* cubic Au6MgAl [#225]: EAM (force field) (remark: without LO-TO splitting) top optical phonon 323 cm⁻¹
* monoclinic In4AsP3 [#8], at the lattice parameters of In4SbP3: SevenNet-0 (machine-learned potential) (remark: without LO-TO splitting) top optical phonon 268 cm⁻¹
* orthorhombic InAl3P3Sb [#25]: PET-MAD-S 1.6 (machine-learned potential) (remark: without LO-TO splitting) top optical phonon 424 cm⁻¹
* orthorhombic bismuth orthophosphate [#63], at 2 gigapascals: PBEsol (remark: without LO-TO splitting) top optical phonon 1039 cm⁻¹ [measured: BiPO4 (P21/c) at ambient pressure: highest zone-centre phonon = 1076 cm⁻¹ (FTIR of powder)]
* orthorhombic stannous sulfide [#62]: r2SCAN (remark: without LO-TO splitting) top optical phonon 295 cm⁻¹
* cubic Cs2AgIrCl6 [#225]: MACE-MPA-0 (machine-learned potential) (remark: without LO-TO splitting) top optical phonon 288 cm⁻¹
* hexagonal Ba2Ga3Si [#191], -3% equibiaxial strain in (11-20), other strain components zero: PET-OMat-S (machine-learned potential) (remark: without LO-TO splitting) top optical phonon 318 cm⁻¹
* Hf2B [R3m]: PBEsol (remark: without LO-TO splitting) top optical phonon 802 cm⁻¹
* rhombohedral AgI3 [#166]: HSE06 (remark: without LO-TO splitting) top optical phonon 135 cm⁻¹
* rhombohedral HgCdSSe [#160]: PET-MAD-S 1.6 (machine-learned potential) (remark: without LO-TO splitting) top optical phonon 253 cm⁻¹
* GeSiO4 [Cmmm]: r2SCAN (remark: without LO-TO splitting) top optical phonon 906 cm⁻¹
* BeHg3S4 [I-42m]: rVV10 (remark: without LO-TO splitting) top optical phonon 472 cm⁻¹
* tetragonal Ta3In [#123]: LDA (remark: without LO-TO splitting) top optical phonon 188 cm⁻¹
* trigonal GaAlNP [#156]: r2SCAN (remark: without LO-TO splitting) top optical phonon 731 cm⁻¹
* orthorhombic Sc4Sb2AsTe [#65], at the lattice parameters of Sc4Bi2AsTe: PBEsol (remark: without LO-TO splitting) top optical phonon 241 cm⁻¹
* SnGe3S2Se2 [R3m]: r2SCAN (remark: doubtful: it relaxed to a cell whose proportions differ from the given one's by over 8%; without LO-TO splitting) top optical phonon 272 cm⁻¹